Computed values

Task: estimate the PET-OMat-S (machine-learned potential) result for SbAl3BAs5 (R3m, no. 160).
Answer: E_f -0.05 eV/atom

Q: What does CHGNet 0.3.0+D3(BJ) (machine-learned potential) give for Nb2O2IBr3 (P1, no. 1) ([010] axis strained uniaxially by +2%)?
A: The mean atomic volume is 23.7 Å^3/atom.

Q: What does HSE give for ZrCo2BSi (I4mm, no. 107)?
A: The bulk modulus K is 225 GPa.

Task: estimate the SG4 result for CdHg4Se2STe2 (Cm, no. 8).
Answer: E_f -0.18 eV/atom

As measured, BaSe3 (P-421m) has a thermal conductivity of 1.07 W/(m K) (polycrystal, 295 K, total thermal conductivity of a semiconductor).
Task: estimate the PET-OMat-S (machine-learned potential) result for BaSe3 (P-421m).
Answer: orientation-averaged phonon thermal conductivity at 300 K 0.576 W/mK, phonon thermal conductivity κph in the plane normal to c at 300 K 0.563 W/mK, c-axis lattice thermal conductivity at 300 K 0.601 W/mK and Tr(κL)/3 at 300 K with zero isotopic mass variance 0.577 W/mK

Q: What does GGA-PBEsol give for BeCu2SnS4 (I-42m)?
A: The wavenumber of the lowest-lying optical phonon at the Brillouin zone centre (negative if imaginary) is 80.09 cm⁻¹.

Task: estimate the r²SCAN result for Y2RhSi2 (P4/mbm).
Answer: E_f -0.99 eV/atom

Task: estimate the GGA-PBEsol result for Cd4SSeTe2 (P-42m, no. 111).
Answer: conduction-band effective mass 0.05 m_e